Computed values

Within optB88-vdW, Pb2SSe (R-3m) is found to have a volume of 28.8 Å³/atom. Within WC, cubic cesium lithium sulfate (F-43m) (remark: doubtful: it includes the strain energy of another functional's geometry) is found to have a formation energy of -1.94 eV/atom. tetragonal InWTi<sub>2</sub> (P4/mmm) was studied in PET-OMat-S (machine-learned potential), where its elastic constant C44 equals 76.39 GPa, its Poisson's ratio (Hill average) equals 0.276, its longitudinal speed of sound in a polycrystal equals 4.913 km/s, its transverse speed of sound in a polycrystal equals 2.735 km/s and its elastic Debye temperature equals 347.7 K. Within PBE0, orthorhombic Hg<sub>3</sub>Zn<sub>3</sub>SeTe<sub>5</sub> (Pmm2) is found to have a calculated band gap of 1.40 eV. Ir4As4TeSe3 (R3) was studied in TPSS, where its mean electron effective mass equals 0.79 m_e. tetragonal Cr<sub>7</sub>Mo (I4/mmm) was studied in DFT-PBEsol, where its density of states within about 0.2 eV of the Fermi level equals 0.725 states/eV per atom, its shear modulus (Hill average) equals 126.6 GPa, its Young's modulus (Hill average) equals 329.7 GPa, its elastic constant C11 equals 432.3 GPa, its elastic constant C12 equals 235.5 GPa and its elastic constant C13 equals 163.5 GPa. In the lab, TlAgTe (Pnma) shows a formation enthalpy of -62.8 kJ/mol (298 K, EMF). Within hybrid DFT (HSE06), hexagonal TlAgTe (P-6m2) (remark: doubtful: it includes the strain energy of another functional's geometry) is found to have a formation energy of -0.27 eV/atom. Within BEEF-vdW, GeScSbSe (P3m1) is found to have a volume of 33.2 Å³/atom.